* ilmenite FeTiO₃, shear strain of +6.75% between the [11̄00] and [0001] directions: PBE density of states N(E) averaged over approximately EF ± 0.2 eV 0.329 states/eV per atom, spin polarisation near the Fermi level -100 %, max. atomic spin moment ms 3.595 μB [expt.: unstrained FeTiO3 (R-3): ordered moment = 4 μB (for Fe, approximate, neutron diffraction)]
* ZrTiS3Se (P3m1), +2% uniaxial strain along [11-20], other dimensions held: LDA density of states N(E) averaged over approximately EF ± 0.2 eV 0.193 states/eV per atom
* GaInCdSe₄ (I4̄), -4.5% equibiaxial strain in (110): PBE theoretical direct gap Eg,dir 0.891 eV
* Ba3WS6 (Fm-3m): HSEsol theoretical direct gap Eg,dir 0.660 eV
* Zn₂MgO₃ (Cm), (100) plane strained biaxially by +3.6%, remaining dimensions unchanged: r2SCAN me* 0.24 m₀
* wurtzite gallium mononitride, external pressure of 3 GPa: PBE average volume per atom 11.6 Å³ per atom [expt.: GaN (P63mc) at ambient pressure: volume = 11.52 Å³/atom (diffraction)]
* HfVN2 (P4/mmm), on the lattice of HfNbN2: PBEsol density of states N(E) averaged over approximately EF ± 0.2 eV 0.766 states/eV per atom, Fermi-surface average of vF 3.608 10⁵ m/s, spin polarisation near the Fermi level 48.32 %, max. atomic spin moment ms 1.211 μB
* Al₂Ru (I4/mmm): TPSS (remark: without LO-TO splitting) ω_max(Γ) 445 cm^-1
* Y₂Sc₅N₇ (R3̄m): PBE average volume per atom 12.4 Å³ per atom
* orthorhombic platinum monosilicide (Pnma): PBEsol maximum first-shell bond length around platinum 2.902 angstrom
* Co3Pd (P-3m1): PBEsol average volume per atom 11.6 Å³ per atom
* TaZrSiGe (Pmm2): PBEsol density of states N(E) averaged over approximately EF ± 0.2 eV 0.442 states/eV per atom
* Cu₄NiCo (R3̄m): r2SCAN magnetic moment per atom 0.35 Bohr magnetons per atom
* MgSiAs2 (Pna21): MACE-MPA-0 (machine-learned potential) lowest zone-center optical phonon frequency (negative if imaginary) 60.58 cm^-1
* Ga (Cmce), -2% uniaxial strain along [010]: PBEsol density of states N(E) averaged over approximately EF ± 0.2 eV 0.237 states/eV per atom, Fermi-surface average of vF 7.825 10⁵ m/s, E_strain 2.618 meV atom⁻¹, σ_uniaxial (tensile > 0) -1.861 GPa
* BiY₃O₄Se₂ (Amm2): PBEsol orientationally averaged effective hole mass (harmonic average) 0.582 m₀
* TaBiSn₂O₆ (R3̄), fixed Pb₂BiTaO₆ cell: PBE0@PBE theoretical energy gap 3.79 eV
* Sr2ZrNbO6 (P4/mmm): r2SCAN average volume per atom 13.7 Å³ per atom
* MgO (magnesium monoxide) (P4₂/mnm): LDA K0 122 GPa [expt.: MgO (Fm-3m): bulk modulus = 162.8 GPa (298 K, isothermal)]
* GeSi₂O₆ (C222), external pressure of 9 GPa: MACE-MPA-0 (machine-learned potential) average volume per atom 13.8 Å³ per atom
* karrooite (magnesium dititanate), +0.5% equibiaxial strain in (001): PET-MAD-S 1.6+D3(BJ) (machine-learned potential) E_strain 0.636 meV atom⁻¹, mean biaxial stress (tension positive) 1.785 GPa
* CdCl2-type NiCl2 (R-3m), at 4.5 GPa: PBE+D3(BJ) cell parameter a 3.378 angstrom, c-axis lattice parameter 15.93 angstrom, density ρ 4.102 g/cm3, mean NN distance 2.348 angstrom, min. Cl–1NN distance 2.348 angstrom, maximum first-shell bond length around chlorine 2.348 angstrom [expt.: NiCl2 (R-3m) at ambient pressure: a = 3.478, c = 17.41 Å, density = 3.55 g/cm³]
* Hf₂P₃I₃ (Pm), +0.8% equibiaxial strain in (001): PBE+D3(BJ) cell parameter a 5.838 angstrom, b 3.825 angstrom, c-axis lattice parameter 9.069 angstrom, density ρ 6.862 g/cm3, mean NN distance 2.622 angstrom, min. Hf–1NN distance 2.518 angstrom
* Y2CdSe4 (P-6m2), at 1.5 GPa: PET-MAD-S 1.6 (machine-learned potential) average volume per atom 32.0 Å³ per atom
* H₂TaNbO₆ (R3): PBE+D3(BJ) formation energy from the elements -1.76 eV atom⁻¹
* Lu2Sc2InGa2N7 (Imm2): r2SCAN orientationally averaged effective hole mass (harmonic average) 0.450 m₀
* NbFeS₄, nanosheet: PBE (remark: not the ground state) density of states N(E) averaged over approximately EF ± 0.4 eV 0.608 states/eV per atom, max. atomic spin moment ms 1.011 μB
* ZrHfGe₂Se₈ (Pmm2), external pressure of 7.5 GPa: PBEsol cell parameter a 3.503 angstrom, b 5.090 angstrom, c-axis lattice parameter 13.94 angstrom, density ρ 6.994 g/cm3, mean NN distance 2.527 angstrom, mean distance d_avg of the 6 nearest atoms from the Ge site 2.559 angstrom
* wurtzite MgTe (P63mc), started as Cmc21: PBE (remark: doubtful: it includes the strain energy of another functional's geometry) E − EWZ 0.02 meV atom⁻¹
* Mo3Ag (P2/m): PET-MAD-S 1.6 (machine-learned potential) formation energy from the elements 0.45 eV atom⁻¹
* ZnHgSe₂ (P3m1): Stillinger-Weber (force field) average volume per atom 25.3 Å³ per atom
* ZnCd₂MgTe₄ (Cm), shear strain of +3% between the [100] and [010] directions: GLLB-SC theoretical energy gap 1.96 eV